Computed values

Al5La3O12 garnet was studied in HSE06+D3, where its magnetic moment per atom equals 0.0 μB/atom. Ti4O5 (I4/m) was studied in DFT (r2SCAN), where its largest atomic magnetic moment equals 0.48 Bohr magnetons, its saturation magnetisation μ_0M_s equals 0.00 T, its magnitude of the spin polarisation P at the Fermi energy equals 0.00 % and its energetic preference for ferromagnetism over the lowest-lying alternative ordering equals -8 meV per magnetic atom. Within DD-r²SCANH, Ti3Mg2O8 (P6_3mc) is found to have a computed E_gap of 5.2 eV. ordered Sc0.5Al0.5N(100) surface (Pna2_1) was studied in DFT (r2SCAN), where its surface formation energy equals 1.8 J m-2. Cu6SnWS8 (P-4m2) was studied in DFT (r2SCAN), where its ΔE_f equals -0.4 eV atom⁻¹. Within hybrid DFT (HSE06), AlCdAsSe (R3m) is found to have a computed direct band gap of 1.95 eV and a computed band gap with SOC of 1.83 eV. Sc3TiO6 (P21/m) was studied in DFT (r2SCAN), where its magnetic moment per atom equals 0.0 μB/atom. Within r²SCAN+rVV10, Si4Te3Se (P2/c) is found to have a volume per atom of 24 Å³/atom. Within r²SCAN+rVV10, IrAsTe (P2_13) is found to have a ΔE_f of -0.5 eV atom⁻¹. ZnNi3Pr4 (Pmm2) was studied in DFT (r2SCAN), where its mass per unit volume equals 7.18 g/cm^3, its E_hull (compound itself excluded from the hull) equals 13 meV atom⁻¹ and its electronic DOS g(E_F) equals 0.79 per eV per atom. Within DFT (r2SCAN), Nb3Dy2Si4 (P2_1/c) is found to have a mass per unit volume of 7.36 g/cm^3, an E_hull (compound itself excluded from the hull) of -76 meV atom⁻¹ and an electronic DOS g(E_F) of 0.46 per eV per atom. In the lab, BaS3 (P-421m) shows an optical gap of 2.6 eV (give or take 0.1, at room temperature, from a Tauc plot of transmittance, on a polycrystalline film). Within evGW0 from r²SCAN, BaS3 (barium trisulfide) (P-42_1m) is found to have an E_g^dir (evGW₀) of 3.26 eV. Within DFT (r2SCAN), NiWB2 (Pnma) is found to have a ΔE_f of -0.3 eV atom⁻¹. Within DFT (r2SCAN), FeRe2Si(001) surface (Imm2) (remark: on the ReFe side of (001), with the saddle 0.02 eV below the gas) is found to have an activation barrier E_a for dissociative adsorption of NH3(g) calculated with the r2SCAN functional of 0.00 eV. Experiment gives PbGaO(BO3) (Pnma) a volume of 12.14 Å³/atom (299 K, diffraction). PbGaO(BO3) (Pnma) was studied in DFT (r2SCAN), where its volume per atom equals 12 Å³/atom. Within DFT-PBEsol, D019 Ir3W(10-13) surface is found to have a surface formation energy of 3.4 J m-2. Within DFT (LDA), GaSc2Te(10-10) surface (P6_3/mmc) is found to have a surface formation energy of 0.6 J m-2. Within DD-r²SCANH with spin-orbit coupling, Sr2PbO4 (Pbam) is found to have a lowest direct band-to-band transition energy minus band gap in DD-r2SCANH of 0.23 eV. The (110) surface of Ti2Ta3B6 (Amm2) was studied in DFT (r2SCAN), where its surface formation energy equals 3.4 J m-2. Within r²SCAN+rVV10, ordered Sn0.5Ge0.5O2 (Cmmm) is found to have a mass per unit volume of 6.65 g/cm^3, an E_hull (compound itself excluded from the hull) of 50 meV atom⁻¹ and an energy of cohesion of 4.99 eV atom⁻¹. A dilute Ta solute in TaW15B16 (C2) was studied in DFT (r2SCAN), where its enthalpy of solution of the dopant equals -1.46 eV, its E_sol(dopant) at the solubility limit equals 0.01 eV, its volume change per dopant atom equals 1.5 Å3 and its binding energy E_bind between a dopant atom and a vacancy equals -0.19 eV. Within DFT (r2SCAN), B19 IrW (Pmma) is found to have a magnetic moment per atom of 0.0 μB/atom. Li2Fe(SO4)2 (P21/c) was studied in r²SCAN+U, where its mass per unit volume equals 2.83 g/cm^3 and its E_hull (compound itself excluded from the hull) equals 2 meV atom⁻¹. HoMn2Ge2 (I4/mmm) was studied in DFT (r2SCAN) (remark: 4f levels left out), where its computed E_gap equals 0.0 eV.